| Compound | Space group | Case | Method | Remark | Result | experiment |
|---|---|---|---|---|---|---|
| gas-phase ion-pair formation e⁻ + Fe(CO)3(SMe2) → Fe(CO)3⁻ + Me2S⁺ + e⁻ | - | - | ωB97M-V//ωB97X-D3(BJ) | not checked against measurements; a ground state's spin is unsure | thermochemical onset at 0 K 8.42 eV | - |
| single O atom inserted into amorphous Ru<sub>50</sub>Ta<sub>50</sub> | - | in one cell, at the highest saddle of the easiest endless path, with nearby atoms Ta 2.00, Ta 2.04, Ru 2.10 Å away, without zero-point energy | PBEsol on rescaled r2SCAN geometries | not checked against measurements; for H in metallic glasses such barriers are mostly above the measured ones; a learned potential made the glass | permeability activation energy E<sub>Φ</sub> per atom referenced to ³O<sub>2</sub>(g) -1.65 eV; activation energy of the diffusion coefficient 1.74 eV | - |
| non-crystalline Si<sub>3</sub>N<sub>4</sub> with areal densities of 4.3 F and 4.3 NH per square nanometre | - | reaction Mo(CO)6 → Mo(CO)5* + CO, 1.16 nm² cell | r2SCAN+rVV10 | its edge-sharing tetrahedra may be unusually reactive; one patch of a glass that a learned potential made; the slab has a lower form | d_Mo-N (new bond, product state) 2.48 angstrom | - |
| polar orthorhombic (Pca21) HfO<sub>2</sub> with Y on 3.12% of the cation sites and Nb on 3.12% of the cation sites | - | stress-free, one quasi-random Hf30YNbO64 cell | PBEsol | not checked against measurements | ⟨ε<sub>∞</sub>⟩ 5.18 | - |
| electron-induced ion-pair dissociation of gaseous BBr<sub>3</sub>(CO) into CO⁺ and BBr<sub>3</sub>⁻ | - | - | ωB97M-V//ωB97X-D3(BJ) | not checked against measurements | thermochemical onset at 0 K 13.42 eV | - |
| α-quartz SiO2 | P3221 | Zr on Si's site next to a vacancy of Si, charge -1, spin 1/2, about C1 symmetry, nucleus: Zr with 6 O at 1.96 to 2.42 Å, part of the defect, 2.42 Å from the atom with the most spin | DD-PBE0 on HSE06 geometries | - | quadrupolar coupling constant of ⁹¹Zr -62.2 MHz; site spin magnetisation (Voronoi-cell integration) -0.004 electrons | - |
| bimolecular surface step from Al(CH<sub>3</sub>CH(CH<sub>2</sub>)CH<sub>3</sub>)2* + TaBr<sub>5</sub>* to Al(CH<sub>3</sub>CH(CH<sub>2</sub>)CH<sub>3</sub>)2Br* + TaBr<sub>4</sub>* on Al<sub>3</sub>Ta(110) terminated by Al atoms | - | - | optB88-vdW//rev-vdW-DF2 | the same calculation in rev-vdW-DF2 missed its lab check; a lower minimum lies just before the saddle; the top lies below the separated reactants or products | activation barrier from reactants adsorbed at infinite separation -0.07 eV | - |
| reaction HMe-amd* → Me-amd* + H* on Cu(111) | - | HMe-amd: N,N'-dimethylacetamidine, Me-amd: N,N'-dimethylacetamidinate | RPBE//rev-vdW-DF2 | - | intrinsic activation energy of the surface step, from the adsorbed reactant 1.08 eV; transition-state energy referenced to the vapour-phase reactant 1.18 eV | - |
| Si<sub>2</sub>H<sub>6</sub> on NH-terminated TiN(111), with 1 ML NH in the next-layer N sites | - | coverage 1.08 per nm², intact | vdW-DF2 | not checked against measurements; an idealized termination | adsorption energy (negative if bound) -0.31 eV | - |
| isolated system of one neutral lutetium atom and one neutral thallium atom | - | lowest electronic state found, head-on collision, by centre-of-mass energy | scalar-relativistic r2SCAN | not checked against measurements; lacks spin-orbit coupling, which matters here | closest-approach distance at 1 eV 2.222 angstrom; closest-approach distance at 3 eV 2.084 angstrom; closest-approach distance at 10 eV 1.841 angstrom; closest-approach distance at 30 eV 1.570 angstrom; closest-approach distance at 100 eV 1.267 angstrom | - |
| CaNi2P2 | I4/mmm | - | r²SCAN | - | a 3.8875 angstrom; c-axis lattice parameter 9.3218 angstrom | a = 3.916, c = 9.363 Å |
| amorphous HfO<sub>2</sub> surface with an OH density of 6.7 nm⁻² | - | reaction Hf(NEtMe)4 → HfC12H32N4(H)* (in which the surface's O-H bond parts, with what it took from the surface in brackets; Hf(NEtMe)4 = tetrakis(ethylmethylamido)hafnium) at a full inhibitor layer of trimethoxy(propyl)silane (bound by Si(nPr)(OMe)3 + H* → SiC5H13O2* + CH4O; 2.5 per nm²), 1.19 nm² cell | rev-vdW-DF2//r2SCAN+rVV10 | not checked against measurements; an unconfirmed saddle; one patch of a glass that a learned potential made | E<sub>TS</sub> − E(separated reactants) 1.54 eV; surface reaction barrier starting from the adsorbed state 2.23 eV; transition-state destabilization by the inhibitor (positive if raised), inhibited minus uninhibited surface at their respective best sites 2.77 eV | - |
| rutile SnO2 | P42/mnm | Si on Sn's site, charge +1, spin 1/2, about C2v symmetry, nucleus: O with 1 Si at 2.13 Å and 2 Sn at 2.24 Å, with the most spin | HSE06 | - | principal component of A(¹⁷O) with the smallest absolute value 76.3 MHz; ¹⁷O A-tensor eigenvalue of intermediate magnitude 76.7 MHz; principal component of A(¹⁷O) with the largest absolute value -313 MHz; core correction A<sub>1c</sub> to the ¹⁷O Fermi-contact hyperfine coupling 113 MHz | - |
| N_O defect in a-Ga-Zn-O (Ga/Zn = 1/5) | - | at an O site originally bonded to Zn at 1.89 Å, Zn at 1.94 Å, Zn at 1.96 Å, Zn at 2.19 Å, Fermi level at the conduction band minimum, against ½N2 and ½O2 | r²SCAN | a learned potential made the glass; not checked against measurements, and a related check on crystals missed; one site in one model | E^f (q = +1) 5.07 eV; E^f (q = -1) 3.79 eV | - |
| cubic (B1) GaN with 12.5% Zn on the cation sublattice and 4.17% compensating vacancies on the N sublattice | - | stress-free, one quasi-random Ga42Zn6N46 cell | r2SCAN+rVV10 | - | effective coordination number of gallium 5.5; mean bond length at Ga sites 2.082 angstrom; effective coordination number of zinc 5.6; mean bond length at Zn sites 2.188 angstrom; effective coordination number of nitrogen 5.6; mean bond length at N sites 2.090 angstrom | - |
| amorphous SiN:H network in which H makes up 20% of the atoms (Si<sub>44</sub>N<sub>62</sub>H<sub>26</sub> cell) | - | reaction Si-N + H2O → Si-OH + H-N of one molecule with one Si-N bond, at one 1.71 Å bond picked as typical, with the attacked Si bonded to 4 N, and the leaving N to 3 Si at angles of 111° and 131° to the bond | transition-state theory on r2SCAN+rVV10 | not checked against measurements; the glass is a bond-switching model; other bonds change too; the attacked bond doesn't fully break; no tunnelling or back reaction | log10 of the pre-exponential factor in s⁻¹ at 25 °C, including the zero-point contribution 14.0; log10 of the reaction rate constant k in s⁻¹ at 400 °C, starting from the molecular precursor state beside the bond 1.6; log10 per-bond rate (s⁻¹, equilibrated with 1 bar of gas, 400 °C) -10.2; log10 of the pre-exponential factor in s⁻¹ at 400 °C, including the zero-point contribution 12.9; log10 of the reaction rate constant k in s⁻¹ at 900 °C, starting from the molecular precursor state beside the bond 6.1; log10 per-bond rate (s⁻¹, equilibrated with 1 bar of gas, 900 °C) -3.9 | - |
| non-crystalline InGaZnO<sub>4</sub> | - | O atom (bonded to 3 In and 1 Ga; 3.76 Å from the defect) at an O vacancy (charge 0; the missing O was bonded to 3 In and 1 Ga; nearest metals Ga at 1.8 Å, In at 2.0 Å, In at 2.3 Å, In at 2.6 Å and Ga at 3.6 Å) | r²SCAN | such values missed their lab check; a learned potential made the glass; it may ionize in a larger cell | oxygen-17 quadrupolar coupling C_Q -2.20 MHz; EFG asymmetry parameter η 0.78 | - |
| amorphous oxide with a metal composition of In:Ga:Zn = 1:2:1 | - | Ga atom (bonded to 5 O at 1.89 to 2.03 Å), defect-free, quenched sample 2 | r²SCAN | such values missed their lab check; a learned potential made the glass | quadrupole interaction constant C_Q of the ⁷¹Ga nucleus -18.5 MHz; EFG asymmetry parameter η 0.71 | - |
| ion-pair production in the gas phase (e + La(SiH<sub>3</sub>)Cl<sub>2</sub> → La(SiH<sub>3</sub>)Cl⁺ + Cl⁻ + e) | - | - | CCSD(T)//ωB97X-D3(BJ) | not checked against measurements | thermochemical onset at 0 K 7.54 eV | - |
| 4H-silicon carbide | P6<sub>3</sub>mc, No. 186 | arsenic–nitrogen complex (As<sub>Si</sub>–N<sub>C</sub>), 4H polytype, charge +1, spin 1/2, on the hexagonal site of C and the quasi-cubic site of Si, about Cs symmetry, nucleus: C with 4 Si at 1.88 to 1.89 Å, 4.69 Å from the atom with the most spin | DD-PBE0 on HSE06 geometries | - | isotropic ¹³C hyperfine coupling constant 14.4 MHz; axial component b of the carbon-13 hyperfine tensor (A∥ = a + 2b) 1.68 MHz; site spin magnetisation (Voronoi-cell integration) 0.017 electrons | - |
| gaseous CClBr2I | - | name: dibromochloroiodomethane | binary-encounter-Bethe (BEB) theory on Hartree-Fock orbitals with an ωB97M-V threshold | not checked against measurements | total ionisation cross section σ<sub>ion</sub> for 70 eV electrons 17.2 Å²; total ionisation cross section σ<sub>ion</sub> for 100 eV electrons 16.1 Å²; total ionisation cross section σ<sub>ion</sub> for 200 eV electrons 12.2 Å²; total ionisation cross section σ<sub>ion</sub> for 500 eV electrons 6.83 Å²; total ionisation cross section σ<sub>ion</sub> for 1000 eV electrons 4.07 Å² | - |
| isolated system of one neutral tungsten atom and one neutral mercury atom | - | lowest electronic state found, spin-unrestricted | scalar-relativistic CCSD(T) | unlike r2SCAN's | twice the total spin projection (2S_z) at 2 Å 4 | - |
| rutile TiO2 with 1 Al for Ti and 1 Ta for Ti in 8 formula units | - | lowest arrangement found, (110) film at -2% biaxial strain, space group Cm, the ideal rutile cell's axes a ≤ b | LDA | the same calculation in r2SCAN+rVV10 missed its lab check; for one orientation of the dopants; the cell is polar, so this may be a frozen ferroelectric's response; r2SCAN+rVV10 missed a lab check of how strain shifts anatase's soft mode; undoped rutile TiO2 comes out much too soft | polar soft-mode frequency ω<sub>SM</sub> along a 61 cm^-1; soft-mode wavenumber along b 61 cm^-1; soft-mode frequency ω<sub>s</sub> in the c direction 225 cm^-1; soft-mode share of the a-axis lattice permittivity 0.13; relative contribution of the soft mode to the lattice dielectric constant along b 0.13; proportion of the ionic dielectric response along c arising from the soft phonon 0.23 | - |
| monoclinic P21/c Hf<sub>0.5</sub>Zr<sub>0.5</sub>O<sub>2</sub> with 6.25% Ge substitution on the cation sublattice and 1.56% uncompensated vacancies on the O sublattice | - | stress-free, one quasi-random Hf15Zr15Ge2O63 cell | r2SCAN+rVV10 | - | ρ 7.797 g/cc; effective frequency of the polar phonons 347 cm^-1 | - |
| bare tungsten(110) | - | reaction HfCp(NMe2)3 → Hf(C5H5)(NMe2)2* + NMe2* (HfCp(NMe2)3 = (cyclopentadienyl)tris(dimethylamido)hafnium) at a full inhibitor layer of methanethiol (bound by MeSH → CH3S* + ½ H2; 8.1 per nm²), less one molecule per cell,, 1.48 nm² cell | rev-vdW-DF2//r2SCAN+rVV10 | not checked against measurements; from a constrained structure, not a true saddle; the reference layer relaxed to a lower form | E<sub>TS</sub> − E(separated reactants) 4.44 eV; transition-state destabilization by the inhibitor (positive if raised), inhibited minus uninhibited surface at their respective best sites 6.82 eV | - |
| amorphous oxide with a metal composition of In:Ga:Zn = 4:1:1 | - | H atom (of a hydroxyl; nearest O at 0.984 and 1.95 Å; its O has In at 2.12 Å (which has 6 O), In at 2.20 Å (6 O), In at 2.38 Å (6 O)) at interstitial H (charge +1; as a hydroxyl; nearest metals In at 2.7 Å, In at 2.7 Å, In at 2.8 Å, In at 3.0 Å and In at 3.1 Å) | LAK on r2SCAN geometries | such values missed their lab check, which had only other elements; a learned potential made the glass; the structure isn't a minimum in HSE06; includes a lasting rearrangement of the glass | electric quadrupole coupling constant C_Q of the ²H nucleus 0.234 MHz; EFG asymmetry parameter η 0.03 | - |
| acetylacetonate release SiHOC(CH<sub>3</sub>)(CHC(CH<sub>3</sub>)(O))* → acac* + SiH* on mixed Co/Si-terminated CoSi(100) | - | acac: acetylacetonate | harmonic transition-state theory on optB88-vdW//rev-vdW-DF2 | the same calculation in rev-vdW-DF2 missed its lab check on barriers; the barrier may be too low, as DFT didn't follow the whole path | log10 of the forward rate coefficient in s⁻¹ at 200 °C 2.4; log10 of the forward rate coefficient in s⁻¹ at 300 °C 4.4; log10 of the forward rate coefficient in s⁻¹ at 400 °C 5.8; log₁₀(k_−1/s⁻¹), reverse step, per site with θ = 1 for each reacting adsorbate, T = 300 °C 6.7 | - |
| bare Ru(0001) | - | surface Ru atom (bonded to H and 9 Ru, and to C and Si of the adsorbate; 0.1 Å above the adsorbate-free surface's top heavy atom; one of 2 alike) beside reacted SiHMe3 (split into C3H9Si (on Ru) and H (on Ru)), coverage 0.99 per nm² | r2SCAN on r2SCAN+rVV10 geometries | other products may be lower | net Bader charge of the ruthenium atom in the ground state 0.02 e; Bader charge on Ru in the core-hole state, including the charge of the hole -0.25 e | - |
| perovskite-phase SrTiO<sub>3</sub> with La occupying 1 of the Sr sites and Al occupying 1 of the Ti sites in 4 formula units | - | lowest arrangement found, (001) film at +1% biaxial strain, space group P1, pseudocubic axes a ≤ b | r2SCAN+rVV10 | this method missed its lab check; for one orientation of the dopants; the cell is polar, so this may be a frozen ferroelectric's response; r2SCAN+rVV10 missed a lab check of how strain shifts anatase's soft mode; omits the quantum motion that keeps real SrTiO3 non-polar | polar soft-mode frequency ω<sub>SM</sub> along a 57 cm^-1; soft-mode wavenumber along b 37 cm^-1; soft-mode frequency ω<sub>s</sub> in the c direction 159 cm^-1; soft-mode share of the a-axis lattice permittivity 0.23; relative contribution of the soft mode to the lattice dielectric constant along b 0.10; proportion of the ionic dielectric response along c arising from the soft phonon 0.10 | - |
| heavily doped Ge (Fd-3m) with P substituting for 1.85% of the host atoms (8.1×10²⁰ cm⁻³) | - | periodic array of neutral dopants, at the undoped r2SCAN lattice, no spin-orbit coupling, conduction band edge taken at L | HSE06 on r2SCAN geometries | not checked against measurements | number of conduction electrons per impurity atom 1 | - |
| free-standing ZrO<sub>2</sub> slab (parent phase: polar orthorhombic Pca21, orientation: (001), cation layers: 6) | - | polar axis c, with 2 × (F⁻ added on the positive face and O replaced by F on the negative face) per 27 Å² cell, faces named by its polarization as cut | r2SCAN+rVV10 | not checked against measurements; the film left that phase as it relaxed, and what it became depends on the search | expansion (+) or contraction (−) of the 1–2 cation layer spacing relative to bulk (numbering starts at the face the polarization points toward) 2.2 %; expansion (+) or contraction (−) of the 2–3 cation layer spacing relative to bulk (numbering starts at the face the polarization points toward) 2.9 %; expansion (+) or contraction (−) of the 3–4 cation layer spacing relative to bulk (numbering starts at the face the polarization points toward) 2.8 %; expansion (+) or contraction (−) of the 4–5 cation layer spacing relative to bulk (numbering starts at the face the polarization points toward) 2.9 %; expansion (+) or contraction (−) of the 5–6 cation layer spacing relative to bulk (numbering starts at the face the polarization points toward) 2.2 % | - |
| gas-phase reaction GaH2(NHtBu) → GaH2(NH2) + Me2C=CH2 | - | - | ωB97M(2)//PBE0-D3(BJ) | not checked against measurements | molar enthalpy of reaction, Δ_rH_m, at 298 K 64.9 kJ/mol | - |